cubic PbCdLi2 (F-43m) by r2SCAN -> modulus of rigidity (G) 17 GPa, Young's modulus of elasticity 44 GPa
orthorhombic BiSeBr (Pnma) by r2SCAN+rVV10 -> modulus of rigidity (G) 9 GPa, Young's modulus of elasticity 23 GPa
orthorhombic AlTiSi (Cmcm) by r2SCAN -> modulus of rigidity (G) 99 GPa, Young's modulus of elasticity 236 GPa
tetragonal AgMgSc (P4/nmm) by r2SCAN -> modulus of rigidity (G) 35 GPa, Young's modulus of elasticity 87 GPa
EuPtCd (Pnma) by r2SCAN -> modulus of rigidity (G) 28 GPa, Young's modulus of elasticity 74 GPa
ZrTiSb (I4/mmm) by PBE -> modulus of rigidity (G) 48 GPa, Young's modulus of elasticity 125 GPa
Mg4Ir4SiC (C2), no spin by r2SCAN -> modulus of rigidity (G) 49 GPa, Young's modulus of elasticity 130 GPa
hexagonal RuZrSi (P-62m) by PBE -> modulus of rigidity (G) 101 GPa, Young's modulus of elasticity 258 GPa
cubic perovskite CsCaF3 (Pm-3m) by r2SCAN -> modulus of rigidity (G) 31 GPa, Young's modulus of elasticity 78 GPa [experiment: shear modulus = 30.6 GPa (Voigt average of measured elastic constants)]
orthorhombic ScYGe2 (Amm2) by r2SCAN -> modulus of rigidity (G) 60 GPa, Young's modulus of elasticity 147 GPa
alpha-Co2Si by r2SCAN -> modulus of rigidity (G) 118 GPa, Young's modulus of elasticity 303 GPa [experiment: Young's modulus = 150 GPa]
hexagonal Be2Ru (P-62m), nonmagnetic calculation by r2SCAN -> modulus of rigidity (G) 137 GPa, Young's modulus of elasticity 337 GPa
trigonal CoNiSe2 (P-3m1) by PBE -> modulus of rigidity (G) 32 GPa, Young's modulus of elasticity 88 GPa
trigonal Mg3Na2C9Cl8 (P-3m1) by r2SCAN+rVV10 -> modulus of rigidity (G) 30 GPa, Young's modulus of elasticity 77 GPa
orthorhombic MnCo2F6 (Immm) by r2SCAN+rVV10 -> modulus of rigidity (G) 47 GPa, Young's modulus of elasticity 126 GPa
monoclinic Ir2RuS4 (C2/m) by r2SCAN -> modulus of rigidity (G) 45.6 GPa, Young's modulus of elasticity 124 GPa
orthorhombic Nb3B8 (Fmmm) by PBE -> modulus of rigidity (G) 219 GPa, Young's modulus of elasticity 510 GPa
Ra2HfWO6 (P4/mbm) by r2SCAN+U -> modulus of rigidity (G) 95.5 GPa, Young's modulus of elasticity 241 GPa
orthorhombic AuGd2Ge (Amm2) by r2SCAN -> modulus of rigidity (G) 40 GPa, Young's modulus of elasticity 103 GPa
orthorhombic RhNbGe (Pnma) by r2SCAN -> modulus of rigidity (G) 98.7 GPa, Young's modulus of elasticity 258 GPa
orthorhombic MgScB (Cmcm) by r2SCAN -> modulus of rigidity (G) 45 GPa, Young's modulus of elasticity 109 GPa
hexagonal HfScTe2 (P6_3/mmc) by r2SCAN -> modulus of rigidity (G) 57 GPa, Young's modulus of elasticity 140 GPa
MnPtSb (F-43m) by r2SCAN -> modulus of rigidity (G) 35 GPa, Young's modulus of elasticity 96 GPa
orthorhombic GaFeMnO4 (Imma) by r2SCAN+U -> modulus of rigidity (G) 66 GPa, Young's modulus of elasticity 177 GPa
orthorhombic InPtCa (Pnma) by r2SCAN -> modulus of rigidity (G) 29 GPa, Young's modulus of elasticity 77 GPa
VMo3Ni2B4 (Pmm2) by r2SCAN -> modulus of rigidity (G) 202 GPa, Young's modulus of elasticity 497 GPa
BaAu8As (Immm) by r2SCAN -> modulus of rigidity (G) 20 GPa, Young's modulus of elasticity 55 GPa
B1 InN by r2SCAN -> modulus of rigidity (G) 110 GPa, Young's modulus of elasticity 275 GPa
cubic Cd3Pd4Zr (Im-3m) by r2SCAN -> modulus of rigidity (G) 27 GPa, Young's modulus of elasticity 77 GPa
rock-salt LiBr (Fm-3m) by r2SCAN -> modulus of rigidity (G) 18.5 GPa, Young's modulus of elasticity 45 GPa [experiment: shear modulus = 14.7 GPa (rock salt, 300 K, Hill average of single-crystal elastic constants, ultrasonic pulse), Young's modulus = 37.67 GPa (NaCl structure, polycrystal, 298 K, Voigt-Reuss-Hill average of single-crystal constants, from single-crystal elastic constants)]
hexagonal AuEuGe (P-6m2) by r2SCAN -> modulus of rigidity (G) 34 GPa, Young's modulus of elasticity 86 GPa
cubic VMn2Si (Fm-3m) by r2SCAN -> modulus of rigidity (G) 143.7 GPa, Young's modulus of elasticity 363 GPa